an optimally tuned hybrid gives Al3O7P (R3m) a theoretical energy band gap of 9.4 eV.
an optimally tuned hybrid with spin-orbit coupling gives Ag2CdSiTe4 (I-4) a theoretical energy band gap of 1.7 eV.
HSE predicts that sodium germanate (Cmc2_1) has a theoretical energy band gap of 4.9 eV.
HSE gives monoclinic dysprosium oxide (C2/m) (remark: 4f levels left out) a theoretical energy band gap of 5.6 eV. In the lab, Dy2O3 (Ia-3) shows a band gap of 4.9 eV (optical edge).
HSE gives beta-gallium(II) sulfide a theoretical energy band gap of 2.3 eV. As measured, it has a band gap of 2.5 eV.
HSE predicts that SnBaK2Te4 (I-42m) has a theoretical energy band gap of 1.7 eV.
TASK predicts that WSnAg6S8 (F-43m) has a theoretical energy band gap of 1.6 eV.
DD-RSH-CAM with spin-orbit coupling gives Ba2OTe (P4/nmm) a theoretical energy band gap of 3.0 eV. Measurements on it find an optical gap of 2.93 eV (for light polarised perpendicular to c, at an unstated temperature, by optical absorption, on a thin flake of a single crystal).
G0W0 with spin-orbit coupling predicts that baddeleyite-type NbON (P21/c) has a theoretical energy band gap of 2.5 eV. In experiments on NbON (P21/c), the band gap is 2.1 eV (film).
HSE predicts that half-Heusler titanium cobalt antimonide has a theoretical energy band gap of 1.4 eV.
HSE predicts that BeZn3Se4 (P-43m) has a theoretical energy band gap of 3.0 eV.
DD-r2SCANH with spin-orbit coupling gives CsLiHgTe2 (I-4m2) a theoretical energy band gap of 1.6 eV.
r²SCAN gives NbSc4N5 (I4/m) a theoretical energy band gap of 0.0 eV.
HSE gives InYS3 (Pnma) a theoretical energy band gap of 2.6 eV.
HSE predicts that ordered In0.5Al0.5N (Pna2_1) has a theoretical energy band gap of 2.8 eV. In experiments on In0.5Al0.5N (alloy, wurtzite, P63mc), the optical gap is 2.56 eV (film, sputtered on sapphire, degenerate n-type 10^20-10^21 cm-3, Burstein-Moss shifted).
vdW-DF3-opt2 gives CuRhBa2 (P6_3/mmc) a theoretical energy band gap of 0.0 eV.
HSE predicts that AuSrO2 (C2/m) has a theoretical energy band gap of 2.9 eV.
r²SCAN gives Pd2MgCa2 (Immm) a theoretical energy band gap of 0.0 eV.
HSE predicts that ordered Mg0.4Hg0.2Zn0.4Se (I-4m2) has a theoretical energy band gap of 1.9 eV.
G0W0 with spin-orbit coupling predicts that Ga2GeTe (I-42d) has a theoretical energy band gap of 0.9 eV.
HSE gives ReCaN3 (C2/c) a theoretical energy band gap of 2.8 eV.
HSE predicts that InGeTe3 (P-31m) has a theoretical energy band gap of 0.8 eV.
HSE predicts that Ca4Co3C5 (P-1) has a theoretical energy band gap of 0.3 eV.
GW (G0W0 from r2SCAN) gives Ruddlesden-Popper barium orthoplumbate (start: r²SCAN) a theoretical energy band gap of 2.5 eV. Experimentally, it has a band gap of 1.7 eV (tetragonal, powder).